First-principles data

r2SCAN+rVV10 gives rhombohedral K₃SbSe₄ [#161] (temp. 300 K) an intragrain lattice thermal conductivity along a for a grain size of 100 nm of 0.34 W/m-K, an intragranular κ_lat along the b axis (grain size 100 nm) of 0.34 W/m-K and a lattice thermal conductivity along the c axis within a single 100 nm grain of 0.32 W/m-K.

PBEsol with spin–orbit coupling predicts that HfZrC2 [R-3m] has a SC transition temperature (mu star = 0.10) of 0.00 K and a SC transition temperature (mu star = 0.16) of 0.00 K.

r2SCAN with spin–orbit coupling gives holes in CuAu-ordered GaAlN2 [P-4m2] a thermoelectric power (TEP) at 300 K with doping of 1e+18 per cubic centimetre of 622 μV K⁻¹, a thermoelectric power (TEP) at 300 K with doping of 1e+19 per cubic centimetre of 425 μV K⁻¹, a thermoelectric power (TEP) at 300 K with doping of 1e+20 per cubic centimetre of 237 μV K⁻¹ and a thermoelectric power (TEP) at 300 K with doping of 1e+21 per cubic centimetre of 103 μV K⁻¹.

r2SCAN meta-GGA gives orthorhombic CuRhSnS₄ (copper rhodium tin sulfide) [#74] a calculated smallest direct gap including spin–orbit coupling (SOC) of 0.98 eV.

r2SCAN meta-GGA predicts that monoclinic CdP₂O₆ [#15] (temp. 300 K) has a frequency at 50% cumulative lattice thermal conductivity of 37 1/cm and a frequency at 90% cumulative lattice thermal conductivity of 206 1/cm.

r2SCAN meta-GGA predicts that tetragonal MgTiNi₂Sb₂ (magnesium titanium nickel antimonide) [#122] (temp. 300 K) has a 50% quantile of the κL-weighted phonon frequency distribution for a 100 nm grain size of 88 1/cm and a 90% quantile of the κL-weighted phonon frequency distribution for a 100 nm grain size of 131 1/cm.

r2SCAN meta-GGA predicts that tetragonal CaRuO₄ (calcium ruthenium oxide) [#141] has an average on-site harmonic force constant for calcium of 105 N/m, an average on-site harmonic force constant for ruthenium of 686 N/m and an average on-site harmonic force constant for oxygen of 222 N/m.

r2SCAN meta-GGA gives LiClO4·H2O [C2/c] a one-dimensional rms displacement of Li atoms at 0 K of 0.098 angstrom, a one-dimensional rms displacement of H atoms at 0 K of 0.155 angstrom, a one-dimensional rms displacement of Cl atoms at 0 K of 0.049 angstrom and a one-dimensional rms displacement of O atoms at 0 K of 0.072 angstrom.

r2SCAN+U and HSE06 gives monoclinic Ti₂O₂F₃ [#9] (remark: signs depend on the cell's orientation) a piezoelectric charge constant (d31) of -2.8 pC/N, a piezoelectric charge constant (d32) of 0.3 pC/N, a piezoelectric charge constant (d33) of 0.8 pC/N and a piezoelectric charge constant (d35) of 11.0 pC/N.

r2SCAN meta-GGA predicts that triclinic Ba₂Cu₂AlF₁₂ (barium copper aluminum fluoride) [#2] (remark: without LO-TO splitting) has an ω_max(Γ) of 638 1/cm.

r2SCAN+rVV10 predicts that SbPO4 [P21/m] has a wavenumber shift per unit pressure of the highest-lying mode of 3.5 cm-1/GPa, a Gruneisen parameter of the highest phonon mode of 0.13, a lowest mode Grüneisen constant from 50 cm-1 upwards of -0.4 and a K0 of 40 GPa. In experiments on it, the bulk modulus is 36 GPa (monoclinic layered, 300 K, high-pressure powder XRD).

r2SCAN+U gives ScWMoO6 [P-31c] (at 300 K) a Λ_median of heat-carrying phonons of 110 nm, a median phonon group velocity (heat-carrying modes) of 3.3 km s⁻¹ and a median phonon lifetime (heat-carrying modes) of 31 ps.